crystal, symmetry, method, remark, volume [Å³/atom], observed
WCl6, R-3, HSEsol, -, 28.4, volume = 25.50 Å³/atom (diffraction)
celestine (SrSO4), -, optB86b-vdW, -, 12.8, volume = 12.83 Å³/atom (diffraction)
NaCl-type SrTe, -, HSE06+D3, -, 35.3, -
CaI2, P-3m1, BLYP, it relaxed far from the starting structure, 74.3, -
rubidium iron molybdenum oxide RbFeMo2O8, "P-3m1, #164", RPBE, -, 20.4, -
RbPSe6, "Pca2_1, #29", vdW-DF3-opt2, -, 27.9, "volume = 28.92 Å³/atom (293 K, diffraction)"
Nb3Ir intermetallic, "Pm-3n, #223", HSE06, -, 16.9, volume = 16.92 Å³/atom (diffraction)
B2 MgAg, -, PBEsol, -, 17.7, volume = 18.00 Å³/atom (diffraction)
SbSeI, "Pnma, #62", LDA, -, 29.4, volume = 31.15 Å³/atom (diffraction)
rock-salt YS, Fm-3m, rev-vdW-DF2, -, 20.8, volume = 20.65 Å³/atom (diffraction)
marcasite-type RuSb2, Pnnm, rev-vdW-DF2, -, 21.6, volume = 21.05 Å³/atom (diffraction)
YAlO3, Pnma, BEEF-vdW, -, 10.5, YAlO3 (P63/mmc): volume = 12.34 Å³/atom (diffraction)